Computed values

Task: estimate the TM result for ilmenite-type SnCaO₃(101̄1) surface (13.6 Å slab).
Answer: VBM depth below vacuum 5.05 eV
As measured, SnCaO3 (Pnma) has an ionisation energy of 8.207 eV (film, 17 nm, in situ UPS).

Q: What does DFT (LDA) give for Ag₃Au(010) surface in C2/m (7.2 Å slab) (remark: doubtful: it includes the strain energy of another functional's geometry)?
A: The γ_surf is 1.61 J/m2.

Q: What does DFT-PBEsol give for BaWFeP2 in I-4m2?
A: The formation energy is -0.66 eV/atom.

Task: estimate the DFT-r2SCAN result for Co₂IrRu₂ in R3m (remark: doubtful).
Answer: G_VRH 145.7 GPa, modulus of elasticity (Hill average) 362.5 GPa, elastic stiffness constant C11 487.2 GPa, elastic stiffness constant C12 128.3 GPa, elastic stiffness constant C13 108.0 GPa and elastic stiffness constant C33 460.9 GPa

Q: What does DFT-r2SCAN give for the Bi_Si defect in W₂LaSi₂C in P4/mmm (1 out of 8)?
A: The substitutional energy is 2.24 eV.

Task: estimate the MACE-MPA-0 (machine-learned potential) result for the Se_Ge⁰ defect (site 1 of 4) in ordered Sn₀.₅Ge₀.₅Se₀.₁₂₅Te₀.₈₇₅ in P1 (32-atom cell, μ_i = μ_i(pure element)).
Answer: E_form 0.80 eV

Q: What does DFT-r2SCAN give for the Au_Mg⁰ defect in Au₃Mg₂Ca₃ in P6₃/mcm (supercell of 32 atoms)?
A: The mean outward NN displacement Δr around the defect is 0.081 angstrom and the greatest distance moved by any host atom is 0.148 angstrom.

Task: estimate the DFT (LDA) result for CaCu2GeSe4 in I-42m.
Answer: computed band gap E_g 0.49 eV

Task: estimate the SCAN result for W₃TaGeSi₇ in P4mm.
Answer: electronic density of states near the Fermi level (within about 0.4 eV) 0.226 states/eV per atom

Task: estimate the DFT-PBEsol result for the (10-10) surface of Sr2CaO3 in P-3m1 (12.3 Å film).
Answer: EA 2.00 eV

Task: estimate the DFT-PBEsol result for In₄CuAu in P4/mmm.
Answer: computed band gap E_g 0.00 eV

Task: estimate the DFT-PBEsol result for the Oᵢ⁰ defect in Ni₂Pt₂Co in R3m (35-atom cell, μ_i = μ_i(pure element)).
Answer: E_form 3.67 eV

Task: estimate the DFT-r2SCAN result for the (001) surface of Mg2GaAl2 in P2/m (6.9 Å film) (remark: doubtful).
Answer: vacuum work function 4.10 eV

Q: What does DFT (LDA) give for Ir₂MgO₆(001) surface in P4₂/mnm (18.5 Å slab)?
A: The vacuum work function is 6.05 eV.

Q: What does DFT-HSE06 give for the Sn_Zr defect in NbTa₂ZrN₄ in P4mm (1 out of 4) (remark: doubtful: the cell isn't fully relaxed)?
A: The electronic density of states near the Fermi level (within about 0.4 eV) is 0.290 states/eV per atom.

Q: What does DFT-PBEsol give for Pd₃PtP(100) surface in C2/m (10.9 Å slab)?
A: The vacuum work function is 4.82 eV.